First-principles data

LaAgInGa(110) slab (space group No. 216), 10.0 Å slab
functional: WC
work function: 3.30 eV

FeIr2(11-20) slab (space group No. 164), 5.3 Å slab
functional: r²SCAN
net magnetic moment: 1.19 μB per atom

MnNi3Zn2 (space group No. 164)
functional: r²SCAN
lowest optical phonon at the zone centre (negative if imaginary): 85.44 cm⁻¹

α-NaAlH4(101) slab, 4.5 Å slab
functional: HSE
calculated smallest direct gap: 6.047 eV

V2Fe3Pt3 (space group Pmmm)
functional: r²SCAN
remark: doubtful
lattice constant a: 3.775 Å
lattice constant b: 3.818 Å
lattice constant c: 7.570 Å

V2AlC MAX phase, S_C defect, substituted fraction x = 1/8
functional: r²SCAN
density of states within about 0.4 eV of the Fermi level: 0.580 states/eV per atom

ordered SrAs2.5P0.5 (space group No. 8)
functional: MACE-MPA-0 (machine-learned potential)
formation energy: -0.61 eV per atom

YbNi2Si2 (space group I4/mmm), (100) surface, 7.8 Å film
functional: r²SCAN
remark: doubtful
surface energy: 1.73 J/m²

Sc2N, (001)-cut slab, approx. thickness 7 Å, Ga instead of the outermost Sc
functional: GGA-PBEsol
mean distance to the nearest neighbour: 2.198 Å
height between the outermost atoms: 4.602 Å
distance from a replaced site to the nearest atom of the rest of the film: 2.261 Å

ordered Ga0.5Al0.5As (space group No. 156), V_Ga× defect (site 1 of 3), 48 atoms per supercell, pure elements as reference
functional: PET-OMat-S (machine-learned potential)
formation energy: 2.99 eV

TiMnSb (space group No. 62)
functional: DFT-LDA
remark: doubtful
density of states within about 0.4 eV of the Fermi level: 0.731 states/eV per atom
spin polarisation near the Fermi level: -35.19 %
largest spin moment on one atom: 3.141 μB

ZrPd5Zn4 (space group P4/mmm), Al substituting for Zn (site 2 of 2), 1 in 16
functional: r²SCAN
substitution energy: -0.64 eV

SrIrBN(100) slab (space group No. 129), 16.9 Å slab
functional: r2SCAN+SOC
remark: doubtful: it includes the strain energy of another functional's geometry
surface energy: 1.62 J/m²

orthorhombic Ti3Sn
functional: DFT-LDA
density of states within about 0.2 eV of the Fermi level: 0.985 states/eV per atom

GaAlAsSb (space group R3m), (11-20) surface, 10.4 Å film
functional: r2SCAN+D4
electron affinity: 4.19 eV

Ga2NP, (110)-cut slab, ca. 9 Å thick, in the ordered crystal's own setting
functional: HSE
ionization potential: 5.84 eV

CoPt3 (space group No. 47)
functional: DFT-LDA
net magnetic moment: 0.68 μB per atom
experimental value: Co0.25Pt0.75 (Pm-3m): saturation moment per atom = 0.7 μB

TiW (space group R3), neutral O interstitial, 32-atom cell
functional: r²SCAN
largest shift of a host atom: 0.260 Å

AgS2(001) slab (space group No. 205), 6.1 Å slab
functional: vdW-DF-cx
work function: 5.22 eV

Ba4La4Sb3As (space group Amm2)
functional: r2SCAN+SOC
calculated band gap: 0.00 eV

rock-salt HfC (space group Fm-3m), Br substituting for C, 1 in 16
functional: optB88-vdW
density of states within about 0.4 eV of the Fermi level: 0.202 states/eV per atom

MoRh4Pt4(100) slab (space group No. 139), 16.3 Å slab
functional: r2SCAN+SOC
work function: 5.11 eV

1T-TiS2, Y_Ti defect, substituted fraction x = 1/9
functional: HSE06+D3(BJ)
remark: doubtful: it includes the strain energy of another functional's geometry
substitution energy: 0.25 eV

Al2S3 (space group No. 36)
functional: HSE06+D3(BJ)
hole mass (harmonic mean over directions): 0.853 m_e
shear modulus (Hill average): 29.41 GPa
Young's modulus (Hill average): 74.34 GPa
Poisson's ratio (Hill average): 0.264

Sc4PtPd2Zn (space group R-3m), Ta substituting for Sc (14-fold site), 1 in 16
functional: HSE
density of states within about 0.4 eV of the Fermi level: 0.531 states/eV per atom

Y3Pt2Au3 (space group P31m)
functional: r²SCAN
density of states within about 0.4 eV of the Fermi level: 0.531 states/eV per atom

Fe4Zn3(101) slab (space group No. 139), 8.6 Å slab
functional: HSE
calculated band gap: 0.00 eV

Mg2Ga (space group P31m), neutral Mg-on-Ga antisite (site 2 of 2), 54-atom cell, Ga-rich
functional: r²SCAN
remark: doubtful: the cells may differ in a second way, such as a distortion that only some of them made, so their differences needn't come from the stated change
formation energy: 0.93 eV

Hg2Zn2S3Se(010) slab (space group No. 8), 4.0 Å slab
functional: WC
electron affinity: 3.33 eV

ordered In0.75Al0.25As (space group No. 38), In_Al× defect, 32 atoms per supercell, pure elements as reference
functional: r²SCAN
formation energy: 0.34 eV

V5Mo (space group P-3m1)
functional: r²SCAN
lattice constant a: 4.260 Å
lattice constant c: 5.201 Å

AgSnMnTe3, (001)-cut slab, thickness ≈ 9 Å, indices referred to the ordered cell, Se substituted for the outermost Te
functional: HSE
calculated band gap: 0.00 eV